Calculated properties

Al2AsP (space group P-4m2)
functional: MACE-MPA-0+D3(BJ) (machine-learned potential)
average volume per atom: 21.4 Å3/atom

Hf2CSn MAX phase, Pb_Sn center, 25% Pb substitution
functional: PBE
density of states within about 0.4 eV of the Fermi energy: 0.368 states/eV per atom

NaBiS2 (space group Fdd2), (100) surface, 8.1 Å film
functional: HSE03
E_vac − E_VBM: 5.26 eV

WMoN2(11-20) slab (space group P6_3/mmc), thickness t = 7.2 Å
functional: PET-OMat-S (machine-learned potential)
surface energy per unit area: 2.24 J/m²

AuAgAl(11-20) slab (space group R3m), thickness t = 5.9 Å
functional: PBEsol
density of states within about 0.2 eV of the Fermi energy: 0.301 states/eV per atom

SrAlGe(11-20) slab (space group P-6m2), thickness t = 12.9 Å
functional: r2SCAN+SOC
density of states within about 0.2 eV of the Fermi energy: 0.319 states/eV per atom

beta-CuCl(10-10) slab, thickness t = 6.6 Å
functional: MACE-MPA-0+D3(BJ) (machine-learned potential)
surface energy per unit area: 0.20 J/m²

α-Nb2C(100) slab (space group Pnma), thickness t = 5.4 Å
functional: PBE
remark: doubtful: it includes the strain energy of another functional's geometry
surface energy per unit area: 3.09 J/m²

HfSiO4 (space group I41/amd)
functional: PBE
average volume per atom: 11.0 Å3/atom
observed: volume 10.73 Å³/atom (diffraction)

wurtzite GaN (space group P6_3mc)
functional: PET-MAD-S 1.6+D3(BJ) (machine-learned potential)
average volume per atom: 11.3 Å3/atom
observed: volume 11.52 Å³/atom (diffraction)

LaPtIn(10-10) slab (space group P-62m), thickness t = 13.4 Å
functional: r2SCAN+SOC
density of states within about 0.2 eV of the Fermi energy: 0.726 states/eV per atom

wurtzite AlN(10-10) slab, thickness t = 5.4 Å
functional: PBE+D3(BJ)
conduction band minimum below the vacuum level: 3.02 eV
observed: AlN (P63mc): electron affinity 1.9 eV

InGaN2(100) slab (space group Pmn2_1), thickness t = 5.0 Å
functional: RPBE
remark: doubtful: it includes the strain energy of another functional's geometry
surface energy per unit area: 1.26 J/m²

MnCoSi (space group Pnma)
functional: LDA
density of states within about 0.4 eV of the Fermi energy: 1.016 states/eV per atom
spin polarisation in the vicinity of the Fermi level: 1.19 %
largest single-site spin moment (m_max): 1.971 μ_B
observed: ordered moment 3 μB (TiNiSi type, for Mn, approximate)

WMoGe2Si2(110) slab (space group P4mm), thickness t = 4.6 Å
functional: PBEsol
density of states within about 0.2 eV of the Fermi energy: 0.785 states/eV per atom

Co (space group Fm-3m)
functional: LAK
magnetic moment per atom: 1.83 μB per atom
observed: saturation moment per atom 1.7 μB (fcc, bulk phase value)

In3Ga2AlN6 (space group P3m1), neutral V_N center (next to 4 In), 36-atom supercell
functional: PBEsol
mean outward displacement of first-shell atoms from the defect site: -0.101 angstrom
maximum atomic displacement in the host lattice: 0.158 angstrom

LuScSi2O7 (space group C2)
functional: PBE0
theoretical largest E_g near the Fermi energy: 7.503 eV
theoretical highest occupied to lowest unoccupied eigenvalue gap: 7.503 eV

beta-Al2TiO5 (space group Cmcm)
functional: PBEsol
heat of formation: -3.09 eV atom⁻¹
observed: formation enthalpy -2607 kJ/mol (298 K)

InBNAs (space group R3m)
functional: PBE
density of states within about 0.2 eV of the Fermi energy: 0.033 states/eV per atom

galena (PbS) (space group Fm-3m), (110) slab, thickness t = 8.5 Å
functional: PBE
surface energy per unit area: 0.24 J/m²

Li4La2TlIn (space group R-3m), Si substituting for Tl, 1 in 4
functional: PBE
ΔE_sub: -0.03 eV

HfZrO4(110) slab (space group I4_1/a), thickness t = 7.2 Å
functional: HSE06@PBE
conduction band minimum below the vacuum level: 1.65 eV

WN (space group P3m1), at a (0001) biaxial strain of +1.2%
functional: optB86b-vdW
density of states within about 0.4 eV of the Fermi energy: 0.537 states/eV per atom

HfAuGa (space group P-6m2)
functional: PBE
density of states within about 0.4 eV of the Fermi energy: 0.478 states/eV per atom

NbS2 (space group P6_3/mmc), 2D sheet, layer count 4
functional: WC
density of states within about 0.2 eV of the Fermi energy: 0.839 states/eV per atom

Li9Sb2As (space group Cmcm)
functional: AM05
average electron effective mass: 0.28 m_0

CdCl2-type CoCl2 (space group R-3m), sheet, 4 layers
functional: rVV10
cleaving energy: 0.29 J/m²

MgLa6In (space group Cm)
functional: PBE
heat of formation: -0.14 eV atom⁻¹

Ag2ZnSnO4 (space group C2/m)
functional: PBE
isotropic shear modulus μ (Hill approximation): 31.93 GPa
aggregate Young's modulus Y (VRH): 87.28 GPa
Poisson's ratio (Voigt–Reuss–Hill average): 0.367
polycrystalline longitudinal sound velocity: 4.710 km/s
polycrystalline shear wave velocity: 2.161 km/s

orthorhombic CsAlH4
functional: PET-OMat-S+D3(BJ) (machine-learned potential)
heat of formation: -0.26 eV atom⁻¹
observed: CsAlH4 (phase not stated): formation enthalpy -0.285 eV/atom (298 K)

WVS4, neutral Vac_S center (next to 2 V and 1 W) in a sheet, 36 atoms per supercell, pure elements as reference
functional: SevenNet-0 (machine-learned potential)
defect formation enthalpy ΔH_f: 2.26 eV